1. hexagonal Al₄SiC₄ in P6₃mc: r²SCAN highest mode slope 5.3 cm-1/GPa, highest mode Gruneisen parameter 1.05, least Gruneisen parameter of modes from 50 cm-1 -0.3, bulk modulus 180 GPa; vs measured: bulk modulus 182 GPa (powder, 295 K, energy-dispersive synchrotron X-ray diffraction to 6 GPa)
2. Ca3Al3SbSi2O14 in P321: r²SCAN highest mode slope 4.0 cm-1/GPa, highest mode Gruneisen parameter 0.46, least Gruneisen parameter of modes from 50 cm-1 -1.7, bulk modulus 117 GPa
3. OsTe2 in Pnnm: r²SCAN highest mode slope 2.8 cm-1/GPa, highest mode Gruneisen parameter 1.55, least Gruneisen parameter of modes from 50 cm-1 0.6, bulk modulus 129 GPa
4. zinc-blende BP in F-43m: r²SCAN highest mode slope 4.8 cm-1/GPa, highest mode Gruneisen parameter 1.00, least Gruneisen parameter of modes from 50 cm-1 1.0, bulk modulus 169 GPa; vs measured: bulk modulus 173 GPa
5. hexagonal HfPdGa in P-62c: r²SCAN highest mode slope 2.9 cm-1/GPa, highest mode Gruneisen parameter 1.96, least Gruneisen parameter of modes from 50 cm-1 1.3, bulk modulus 157 GPa
6. Na2GeTeO6 in P-31c: r²SCAN highest mode slope 5.3 cm-1/GPa, highest mode Gruneisen parameter 0.62, least Gruneisen parameter of modes from 50 cm-1 0.51, bulk modulus 85 GPa
7. trigonal Sc₉Al₃N₂ in P-3m1: r²SCAN highest mode slope 8.5 cm-1/GPa, highest mode Gruneisen parameter 1.60, least Gruneisen parameter of modes from 50 cm-1 0.51, bulk modulus 92 GPa
8. Cu2MgIn2S5 in Cm: r²SCAN highest mode slope 8.2 cm-1/GPa, highest mode Gruneisen parameter 1.49, least Gruneisen parameter of modes from 50 cm-1 -1.6, bulk modulus 70 GPa
9. La2Ni2O5 in C2/c: r²SCAN+U highest mode slope 7.6 cm-1/GPa, highest mode Gruneisen parameter 1.49, least Gruneisen parameter of modes from 50 cm-1 -1.8, bulk modulus 132 GPa
10. stannite-type Cu₂ZnSiSe₄: r²SCAN highest mode slope 6.0 cm-1/GPa, highest mode Gruneisen parameter 1.08, least Gruneisen parameter of modes from 50 cm-1 -1.2, bulk modulus 72 GPa
11. La3NbO7 in Cmcm: r²SCAN highest mode slope 4.0 cm-1/GPa, highest mode Gruneisen parameter 0.61, least Gruneisen parameter of modes from 50 cm-1 -0.1, bulk modulus 124 GPa
12. trigonal Sc₃N₂ in P-3m1: r²SCAN highest mode slope 4.1 cm-1/GPa, highest mode Gruneisen parameter 0.98, least Gruneisen parameter of modes from 50 cm-1 0.72, bulk modulus 128 GPa
13. orthorhombic YTe₃ in Cmcm: r²SCAN+rVV10 highest mode slope 5.3 cm-1/GPa, highest mode Gruneisen parameter 1.30, least Gruneisen parameter of modes from 50 cm-1 0.7, bulk modulus 41 GPa
14. orthorhombic WMoS₄ in Cmm2: r²SCAN+rVV10 highest mode slope 1.8 cm-1/GPa, highest mode Gruneisen parameter 0.14, least Gruneisen parameter of modes from 50 cm-1 -0.1, bulk modulus 37 GPa
15. C15b AuBe₅: r²SCAN highest mode slope 7.0 cm-1/GPa, highest mode Gruneisen parameter 1.22, least Gruneisen parameter of modes from 50 cm-1 1.15, bulk modulus 144 GPa
16. trigonal Cr₂Se₃ in P-31c: r²SCAN highest mode slope 4.7 cm-1/GPa, highest mode Gruneisen parameter 1.00, least Gruneisen parameter of modes from 50 cm-1 0.1, bulk modulus 61 GPa
17. trigonal Hf₂ZrC₃ in P-3m1: r²SCAN highest mode slope 3.1 cm-1/GPa, highest mode Gruneisen parameter 1.12, least Gruneisen parameter of modes from 50 cm-1 1.12, bulk modulus 240 GPa
18. hexagonal Zr₃Al₃C₅ in P6₃/mmc: r²SCAN highest mode slope 4.6 cm-1/GPa, highest mode Gruneisen parameter 1.20, least Gruneisen parameter of modes from 50 cm-1 1.07, bulk modulus 205 GPa; vs measured: bulk modulus 202 GPa (ceramic)
19. Ta4Co2N in Fd-3m: r²SCAN highest mode slope 3.8 cm-1/GPa, highest mode Gruneisen parameter 1.64, least Gruneisen parameter of modes from 50 cm-1 0.9, bulk modulus 261 GPa
20. hexagonal W₃MoS₈ in P-6m2: r²SCAN+rVV10 highest mode slope 2.6 cm-1/GPa, highest mode Gruneisen parameter 0.23, least Gruneisen parameter of modes from 50 cm-1 0.19, bulk modulus 41 GPa
21. orthorhombic Sr₂Si: r²SCAN highest mode slope 9.4 cm-1/GPa, highest mode Gruneisen parameter 1.22, least Gruneisen parameter of modes from 50 cm-1 0.2, bulk modulus 30 GPa
22. orthorhombic TiIrSi in Pnma: r²SCAN highest mode slope 3.1 cm-1/GPa, highest mode Gruneisen parameter 1.52, least Gruneisen parameter of modes from 50 cm-1 1.2, bulk modulus 224 GPa
23. 15R-SiC in R3m: r²SCAN highest mode slope 4.4 cm-1/GPa, highest mode Gruneisen parameter 1.07, least Gruneisen parameter of modes from 50 cm-1 -0.02, bulk modulus 228 GPa; vs measured: bulk modulus 224 GPa (15R, XRD)
24. rhombohedral Mg₂MnCr₃S₈ in R-3m: r²SCAN (remark: In frozen waves, with the same functional and other k-points, the mode nearest to the one at 107 cm⁻¹ lies at 118, so that frequency is doubtful) highest mode slope 8.1 cm-1/GPa, highest mode Gruneisen parameter 1.81, least Gruneisen parameter of modes from 50 cm-1 -0.5, bulk modulus 85 GPa